DFT results

PbCu$_2$O$_4$ (#88) / r²SCAN+U+rVV10 / max. atomic moment: 0.63 μ_B / net magnetization: 0.00 T / energy gain of the FM state over the most stable alternative spin configuration: -5 meV per magnetic atom
Co2WGa (Fm-3m) / r2SCAN / max. atomic moment: 1.36 μ_B / net magnetization: 0.69 T / spin polarization ratio at the Fermi energy (absolute value): 91 % / energy gain of the FM state over the most stable alternative spin configuration: 93 meV per magnetic atom
MgNiMn₃O₈ (R3̄m, rhombohedral) / r²SCAN+U / max. atomic moment: 2.69 μ_B / net magnetization: 0.58 T / energy gain of the FM state over the most stable alternative spin configuration: -16 meV per magnetic atom
Li5CoN3 (Pmmn) / r2SCAN / max. atomic moment: 2.50 μ_B / net magnetization: 0.00 T / energy gain of the FM state over the most stable alternative spin configuration: -257 meV per magnetic atom
Li$_6$UHf$_2$N$_6$ (#162) / r2SCAN / max. atomic moment: 1.32 μ_B / net magnetization: 0.00 T / energy gain of the FM state over the most stable alternative spin configuration: -15 meV per magnetic atom
Ni7PtGa16S32 (Cm) / r²SCAN+rVV10 (remark: the magnetic order is undecided) / max. atomic moment: 1.42 μ_B / net magnetization: 0.13 T / energy gain of the FM state over the most stable alternative spin configuration: 0.0 meV per magnetic atom
In$_8$Ga$_6$AlMoF$_{32}$ (#1) / r2SCAN (remark: the magnetic order is undecided) / max. atomic moment: 1.68 μ_B / net magnetization: 0.05 T / energy gain of the FM state over the most stable alternative spin configuration: 0.0 meV per magnetic atom
NiNb$_3$F$_{18}$ (#2) / r²SCAN+rVV10 (remark: the magnetic order is undecided) / max. atomic moment: 2.20 μ_B / net magnetization: 0.12 T / energy gain of the FM state over the most stable alternative spin configuration: 0.0 meV per magnetic atom
Na$_2$RhF$_6$ (#162) / r2SCAN / max. atomic moment: 0.58 μ_B / net magnetization: 0.00 T / energy gain of the FM state over the most stable alternative spin configuration: -4 meV per magnetic atom
Fe$_3$Zn (#132) / r2SCAN / max. atomic moment: 2.80 μ_B / net magnetization: 1.87 T / spin polarization ratio at the Fermi energy (absolute value): 39 % / energy gain of the FM state over the most stable alternative spin configuration: 87 meV per magnetic atom
Sc$_3$Zr$_6$C$_8$ (#1) / r2SCAN / max. atomic moment: 0.04 μ_B / net magnetization: 0.05 T / spin polarization ratio at the Fermi energy (absolute value): 34 %
CrMoO$_4$ (#12) / r²SCAN+U / max. atomic moment: 2.36 μ_B / net magnetization: 0.00 T / energy gain of the FM state over the most stable alternative spin configuration: -26 meV per magnetic atom
Lu$_3$Y$_4$Pd$_4$ (#139) / r2SCAN (remark: the magnetic order is undecided) / max. atomic moment: 0.25 μ_B / net magnetization: 0.00 T / spin polarization ratio at the Fermi energy (absolute value): 0.00 % / energy gain of the FM state over the most stable alternative spin configuration: -2 meV per magnetic atom
La$_2$CeYTi$_2$O$_{10}$ (#31) / r2SCAN (remark: the magnetic order is undecided) / max. atomic moment: 0.92 μ_B / net magnetization: 0.05 T / energy gain of the FM state over the most stable alternative spin configuration: 0.0 meV per magnetic atom
Sc$_6$HfNb$_5$O$_{24}$ (#2) / r2SCAN (remark: the magnetic order is undecided) / max. atomic moment: 0.56 μ_B / energy gain of the FM state over the most stable alternative spin configuration: 0.0 meV per magnetic atom
FeTiN$_2$ (#51) / r2SCAN / max. atomic moment: 3.19 μ_B / net magnetization: 0.00 T / spin polarization ratio at the Fermi energy (absolute value): 0.00 % / energy gain of the FM state over the most stable alternative spin configuration: -76 meV per magnetic atom
Sc$_4$Ti$_9$C$_{11}$ (#12) / r2SCAN (remark: the magnetic order is undecided) / max. atomic moment: 0.06 μ_B / net magnetization: 0.07 T / spin polarization ratio at the Fermi energy (absolute value): 41 %
CrRh$_2$Ir$_4$ (#162) / r2SCAN / max. atomic moment: 2.24 μ_B / net magnetization: 0.00 T / spin polarization ratio at the Fermi energy (absolute value): 0.00 % / energy gain of the FM state over the most stable alternative spin configuration: -17 meV per magnetic atom
PaTcTe$_6$SO$_{16}$(SO$_4$)$_3$ (#1) / r²SCAN+rVV10 (remark: the magnetic order is undecided) / max. atomic moment: 2.13 μ_B / net magnetization: 0.08 T / energy gain of the FM state over the most stable alternative spin configuration: 0.0 meV per magnetic atom
Mg$_3$GeN (#221) / r2SCAN (remark: the magnetic order is undecided) / max. atomic moment: 0.11 μ_B / net magnetization: 0.03 T / spin polarization ratio at the Fermi energy (absolute value): 22 % / energy gain of the FM state over the most stable alternative spin configuration: 3 meV per magnetic atom
Bi$_2$Mn(TeO$_6$)(SeO$_4$)$_2$ (#163) / r²SCAN+rVV10 / max. atomic moment: 2.48 μ_B / net magnetization: 0.00 T / energy gain of the FM state over the most stable alternative spin configuration: -5 meV per magnetic atom
CrPO$_4$ (#12) / r2SCAN / max. atomic moment: 2.34 μ_B / net magnetization: 0.00 T / energy gain of the FM state over the most stable alternative spin configuration: -9 meV per magnetic atom; vs experimental value: CrPO4 (Cmcm): ordered moment = 2.55 μB (for Cr, 5 K, powder neutron diffraction)
Ni$_2$Cr$_3$O$_{12}$ (#14) / r2SCAN / max. atomic moment: 1.57 μ_B / net magnetization: 0.00 T / energy gain of the FM state over the most stable alternative spin configuration: -3 meV per magnetic atom
CaGdGaHfO$_6$ (#7) / r2SCAN (remark: the magnetic order is undecided) / max. atomic moment: 6.86 μ_B / net magnetization: 0.68 T / energy gain of the FM state over the most stable alternative spin configuration: 0.0 meV per magnetic atom